{"compound": "Ru₂CuAl₃", "space_group": "No. 10", "method": "DFT (r2SCAN)", "volume [Å³ per atom]": 13}
{"compound": "TiWPtCu", "space_group": "No. 47", "method": "SCAN+rVV10", "energy of formation [eV per atom]": -0.3}
{"compound": "CdSiF₆", "space_group": "No. 148", "method": "hybrid DFT (HSE06)", "calculated smallest direct gap [eV]": 7.749, "hole mass (harmonic mean over directions) [m_e]": 2.586}
{"compound": "Cu4Al", "space_group": "C2/m", "method": "DFT (r2SCAN)", "energy of formation [eV per atom]": -0.2}
{"compound": "TiWRuC", "space_group": "P-6m2", "method": "SevenNet-l3i5 (machine-learned potential)", "bulk modulus [GPa]": 270}
{"compound": "ZnAlGaSe₃Te", "space_group": "No. 1", "method": "PET-OMAD-S (machine-learned potential)", "volume [Å³ per atom]": 25}
{"compound": "AgInSn", "space_group": "No. 46", "method": "PET-OMat-S (machine-learned potential)", "volume [Å³ per atom]": 24}
{"compound": "CaRhNiSi₂", "space_group": "No. 119", "method": "hybrid DFT (HSE06)", "remark": "without LO-TO splitting", "top optical phonon [cm⁻¹]": 382}
{"compound": "Ca₃Sb₂S₄Te₂", "space_group": "No. 166", "system": "(0001) biaxial strain, ε = +1.5%", "method": "rVV10", "volume [Å³ per atom]": 27}
{"compound": "BaLaCuO₄", "space_group": "No. 107", "system": "(001) biaxial strain, ε = +1%", "method": "DFT (PBEsol)", "volume [Å³ per atom]": 14}
{"compound": "cinnabar-type CdTe", "system": "(101̄0) biaxial strain, ε = +1.2%", "method": "DFT (r2SCAN)", "volume [Å³ per atom]": 32, "observed": "unstrained CdTe (F-43m): volume 34.01 Å³/atom (diffraction)"}
{"compound": "InAl₂N₃", "space_group": "No. 164", "system": "+0.8% axial strain in the [112̄0] direction", "method": "PET-OMat-S (machine-learned potential)", "volume [Å³ per atom]": 10}